First-principles data

trigonal PbCd$_2$Te$_3$ (lead cadmium telluride) [P3m1] by PBEsol → calculated energy gap 0.95 eV
cubic CsPbF$_3$ [Pm$\bar{3}$m], at p = 2 GPa by PET-MAD-S 1.6+D3(BJ) (machine-learned potential) → bulk modulus B 54 GPa
monoclinic GeSi$_3$C$_3$Sn [Pm], uniaxial strain ∥ [001]: +1.5%, transverse dimensions constant by r²SCAN → DOS within ~0.4 eV of E$_F$ 0.075 states/eV per atom, strain-induced change in total energy 3.058 meV per atom, uniaxial stress σ (positive in tension) 4.701 GPa
rhombohedral LiInO$_2$ (lithium indium oxide) [R$\bar{3}$m], uniaxial strain ∥ [0001]: +1.5%, transverse dimensions constant by HSE06@PBE → calculated energy gap 3.84 eV; vs lab value: unstrained LiInO2 (tetragonal, I41/amd): band gap 4.0 eV (powder, UV-vis diffuse reflectance)
In2GaAlO4 [P-3m1] by LDA → average volume per atom 11.9 Å³ per atom
hcp Mg [P6$_3$/mmc], at p = 0.5 GPa by RPBE → c-axis resistivity scaling figure of merit (ρ$_{0λ}$) 9.178 10⁻¹⁶ Ω m²
F<sub>12</sub>Li<sub>2</sub>TiW [#166], +3% biaxial strain in (0001), no Poisson relaxation by LDA (remark: doubtful) → harmonic mean of the directional hole effective masses 6.589 m_0
SnO (tin oxide), ultrathin sheet, biaxial in-plane strain ε = +1.5% by PBEsol → ionization potential (IP) 5.32 eV